Simulation summary

Task: estimate the r2SCAN+U result for nickel vanadium oxide (NiV2O5) in P-1.
Answer: volume 11.1 Å³ per atom

Q: What does r2SCAN+rVV10 give for indium molybdenum nitride (InMoN2) in P-3m1?
A: The density is 7.67 g/cm³, the energy above competing phases is 50 meV/atom, the cohesive energy is 4.93 eV/atom and the states at Fermi level is 0.18 per eV per atom.

Task: estimate the DFT (r2SCAN) result for the Fe-Ir-Be compound FeIr2Be in Fm-3m.
Answer: density 15.19 g/cm³, energy above competing phases 22 meV/atom, cohesive energy 6.05 eV/atom and states at Fermi level 0.35 per eV per atom

Task: estimate the r2SCAN+rVV10 result for Ti3CTe in I4/mcm.
Answer: net moment 0.00 μB per atom

Task: estimate the r2SCAN+rVV10 result for tin telluride (SnTe3) in P-3m1.
Answer: energy of formation -0.09 eV per atom

Task: estimate the DFT (r2SCAN) result for the Mg-Au-Al compound Mg3Au2Al5 in C2/c.
Answer: volume 18.6 Å³ per atom

Task: estimate the r2SCAN+rVV10 result for ScB3S6 in P21/c.
Answer: computed band gap 1.76 eV

Task: estimate the DFT (r2SCAN) result for the (1 1 1) surface plane of francium silver bismuth bromide (Fr2AgBiBr6) in Fm-3m.
Answer: surface energy 0.14 J/m²

Q: What does DFT (r2SCAN) give for Cr2BC in Cmcm?
A: The energy of formation is -0.20 eV per atom.

Q: What does DFT (r2SCAN) give for Ti6Mn5Ir in Immm?
A: The shear modulus is 71 GPa and the Young's modulus is 179 GPa.

Q: What does DFT (r2SCAN) give for palladium gallium oxide (PdGa2O5) in C2/m?
A: The energy of formation is -1.46 eV per atom.

Q: What does DFT (r2SCAN) give for the Co-Ni compound Co3Ni in Pm-3n?
A: The net moment is 1.53 μB per atom.

Task: estimate the DFT (r2SCAN) result for cobalt palladium nitride (Co12Pd4N3) in I4/mmm.
Answer: volume 11.1 Å³ per atom

Q: What does r2SCAN+U give for molybdenum oxide (Mo3O8) in P2/c?
A: The energy of formation is -1.90 eV per atom.

Task: estimate the DFT (r2SCAN) result for the Mn-Au-Al compound Mn2AuAl in Fm-3m.
Answer: largest atomic moment 3.88 μB, magnetisation 0.00 T, size of the spin polarisation at Fermi level 0.00 % and lead of parallel spins over the best other order -36 meV per magnetic atom

Q: What does r2SCAN+rVV10 give for Mg5N2Te2 in P4/mmm?
A: The volume is 17.8 Å³ per atom.

Task: estimate the r2SCAN+rVV10 result for P12O25 in P21/m.
Answer: shear modulus 31 GPa and Young's modulus 76 GPa

Task: estimate the PBEsol+DMFT at 600 K with J = 0.41 eV and a fixed double counting, paramagnetic result for FeGe2 in I4/mcm (j: 0.41, double counting: fixed, bands: pbesol, kelvin: 600).
Answer: paramagnet's gap by DMFT 0.0 eV, mass enhancement by DMFT 1.76, electronic heat capacity coefficient γ by DMFT, per formula unit 21.9 mJ/(mol K²), paramagnet's largest lasting local moment along one axis by DMFT 0.56 μB and largest instantaneous local moment along one axis by DMFT 1.65 μB
Experiment gives FeGe2 (I4/mcm) a band gap of 0 eV (metallic, no gap).

Q: What does DFT (r2SCAN) give for the Ta-Sn compound Ta4Sn in R-3m?
A: The energy of formation is 0.02 eV per atom.

Task: estimate the r2SCAN+U result for calcium titanium fluoride (Ca2TiF6) in P-3m1.
Answer: energy of formation -3.95 eV per atom

Task: estimate the DFT (r2SCAN) result for LiInSnP2S in Pca21.
Answer: volume 24.2 Å³ per atom

Task: estimate the r2SCAN+rVV10 result for NbCo2CdP3 in P21/m.
Answer: density 6.70 g/cm³, energy above competing phases 71 meV/atom, cohesive energy 4.66 eV/atom and states at Fermi level 0.52 per eV per atom

Task: estimate the DFT (r2SCAN) result for YGeO3 in P21/c.
Answer: density 4.81 g/cm³, energy above competing phases 45 meV/atom and cohesive energy 6.10 eV/atom

Q: What does DFT (r2SCAN) give for the La-V-Al compound La2VAl3 in R-3m?
A: The computed band gap is 0.00 eV.

Task: estimate the DFT (r2SCAN) result for lanthanum gold carbide (LaAu3C3) in P-3m1.
Answer: volume 17.5 Å³ per atom

Task: estimate the DFT (r2SCAN) result for the Fe-Pd-Pt compound Fe3Pd2Pt in P4/mmm.
Answer: largest atomic moment 3.27 μB, magnetisation 1.48 T, size of the spin polarisation at Fermi level 58 % and lead of parallel spins over the best other order 49 meV per magnetic atom

Q: What does DFT (r2SCAN) give for Cs5CI4 (1 0 1) in P-1?
A: The surface energy is 0.12 J/m².

Q: What does r2SCAN+rVV10 give for vanadium palladium copper phosphide (VPdCuP2) in C2/m?
A: The net moment is 0.00 μB per atom.

Q: What does r2SCAN+rVV10 give for PtSiSb2 in P21/c?
A: The density is 8.42 g/cm³, the energy above competing phases is 61 meV/atom, the cohesive energy is 4.47 eV/atom and the states at Fermi level is 0.00 per eV per atom.

Q: What does DFT (r2SCAN) give for VCoAl2 in P4/mmm?
A: The density is 5.35 g/cm³, the cohesive energy is 4.54 eV/atom and the states at Fermi level is 0.39 per eV per atom.

Q: What does r2SCAN+rVV10 give for lead sulfide (Pb2S) in C2/m?
A: The net moment is 0.00 μB per atom.

Q: What does DFT (r2SCAN) give for the (1 0 0) surface plane of Fe-Ni compound FeNi7 in Fm-3m?
A: The surface energy is 2.57 J/m².